According to PET-OMat-S (machine-learned potential), aluminum antimonide (AlSb) (at 4.5 GPa) has a volume of 28 Å3/atom. When AlSb (F-43m) at ambient pressure is measured, the volume is 28.86 Å³/atom (diffraction).

At the DFT (LDA) level, ZrTi3O8 [C2/m] (at 12 GPa) shows a volume of 10 Å3/atom.

At the DFT (LDA) level, hafnium titanium germanide (HfTiGe2) [Pmma] (+0.75% biaxial strain in the (001) plane) shows a volume of 17 Å3/atom.

At the DFT-PBEsol level, copper lead tin telluride (Cu2PbSnTe4) [I-4] shows a volume of 32 Å3/atom.

At the DFT (r2SCAN) level, rubidium tin bromide (RbSnBr3) [Pm-3m] shows a volume of 39 Å3/atom.

According to PBE+D3(BJ), molybdenum rhenium sulfide (MoReS4) [P-6m2] (at 2 GPa) has a volume of 16 Å3/atom.

According to DFT-PBEsol, antiperovskite Cr3GaN [Pm-3m] (-1% biaxial strain in the (001) plane) has a volume of 11 Å3/atom.

At the PET-OMat-S (machine-learned potential) level, Mo10Ge3Si3 [Fmm2] (-1.2% uniaxial strain along [100]) shows a volume of 15 Å3/atom.